Computed values

Task: estimate the DFT-r2SCAN result for an YScCu4(110) slab (space group No. 216).
Answer: surface energy 1.38 J/m²

Task: estimate the r2SCAN+rVV10 result for InGaTe2 (space group P-3m1).
Answer: formation energy -0.40 eV per atom

Task: estimate the DFT-r2SCAN result for the (105) surface of SmCoGe2 (space group Immm) (no spin).
Answer: surface energy 1.19 J/m²

Q: What does r2SCAN+rVV10 give for bismuth sulphide (space group No. 206)?
A: The volume is 27.6 Å³ per atom.
In experiments on Bi2S3 (Pnma), the volume is 24.91 Å³/atom (diffraction).

Task: estimate the r2SCAN+rVV10 result for chalcopyrite cadmium silicon diphosphide.
Answer: volume 21.1 Å³ per atom

Q: What does DFT-r2SCAN give for an YNi4Ge(10-10) slab (space group No. 180)?
A: The adsorption energy of whole NH3 in r2SCAN is -0.98 eV.

Q: What does r2SCAN+rVV10 give for a HgBe4Te5(100) slab (space group No. 115)?
A: The surface energy is 0.47 J/m².

Task: estimate the DFT-r2SCAN result for the (310) surface of Mg4CdO5 (space group I4/m).
Answer: surface energy 0.94 J/m²

Q: What does revTPSS give for HfRu8Si7 (space group No. 221)?
A: The magnetic moment is 0.00 μB per atom.

Task: estimate the r2SCAN+rVV10 result for CsGaTe2 (space group No. 15).
Answer: formation energy -0.87 eV per atom

Task: estimate the DFT-r2SCAN result for Y5ZrGe3Se3 (space group Cm).
Answer: shear modulus 51 GPa and Young's modulus 126 GPa

Task: estimate the DFT-r2SCAN result for AISe (space group No. 166).
Answer: formation energy -0.47 eV per atom
Experimentally, AgInSe2 (I-42d) has a formation enthalpy of -241.8 kJ/mol.

Task: estimate the r2SCAN+U+rVV10 result for a cupric selenate(001) slab (space group No. 2).
Answer: ionization energy 8.27 eV

Q: What does r2SCAN+rVV10 give for the (10-1) surface of Rb2HgI2Cl2 (space group P21/m)?
A: The surface energy is 0.17 J/m².

Q: What does r2SCAN+rVV10 give for Cu4NiPt4IrTe11I4 (space group No. 12)?
A: The volume is 24.4 Å³ per atom.

Task: estimate the DFT-PBEsol result for Ti5Ta2Si2N10 (space group No. 164).
Answer: magnetic moment 0.00 μB per atom